Computed values

Compound	Space group	Case	Method	Remark	Result	experiment
AlBN₂	P6̄m2, #187	-	MACE-MPA-0+D3(BJ) (machine-learned potential)	-	V/N 11 A^3/atom	-
rutile ZnF₂	-	-	DFT (PBEsol)	-	minimum optical phonon frequency ω_min at the Γ point (imaginary modes negative) 56.40 cm^-1; ε∞ (isotropic average) 2.572; isotropically averaged refractive index n(λ → ∞) 1.604; optical birefringence (extraordinary minus ordinary) 0.032	refractive index 1.497 (rutile, single crystal)
TiWNi₄	C2/m, #12	-	DFT (r2SCAN)	-	DOS near EF (about ±0.2 eV) 0.582 states/eV per atom	-
Ga₂AlPAs₂	Cm, #8	-	MS2	doubtful: it includes the strain energy of another functional's geometry	formation enthalpy -0.5 eV/atom	-
Pb2SnTiO6	R3m	-1% biaxial strain in the (0001) plane	hybrid DFT (HSE06)	-	calculated minimum direct band gap 4.166 eV	-
ZrO₂	Pca2₁, #29	+0.5% biaxial strain in the (001) plane	rigid-ion Morse (force field)	without LO-TO splitting	top zone-centre optical mode 881 cm^-1	unstrained ZrO2 (monoclinic, P21/c): highest zone-centre phonon 753 cm⁻¹ (powder, Raman spectroscopy)
InAuS	Cmme, #67	-	SevenNet-0 (machine-learned potential)	-	minimum optical phonon frequency ω_min at the Γ point (imaginary modes negative) -36.74 cm^-1	-
W2MoGeSi5	Cm	+2% biaxial strain in the (100) plane	DFT (PBEsol)	-	DOS near EF (about ±0.2 eV) 0.117 states/eV per atom; E_strained − E_unstrained 17.45 meV atom⁻¹; mean in-plane stress (negative in compression) 9.980 GPa	-
Sr₂TiNbO₆	P4/mmm, #123	-	DFT (LDA)	doubtful: it includes the strain energy of another functional's geometry	formation enthalpy -3.4 eV/atom	-
scrutinyite-type SnO₂	-	-	HSE06@PBE	-	calculated minimum direct band gap 3.000 eV	SnO2 (Pbcn): band gap 3.74 eV (film, optical transmission)
GeSn₃S₅Se₃	Pm, #6	+1.6% biaxial strain in the (001) plane, other dimensions held	DFT (r2SCAN)	doubtful: the k-points may have missed a band edge, or a crossing of bands	harmonic mean of the directional hole effective masses 0.724 m_e	-
MgZnO₂	P3m1, #156	+1% biaxial strain in the (0001) plane	SevenNet-l3i5 (machine-learned potential)	-	V/N 12 A^3/atom	-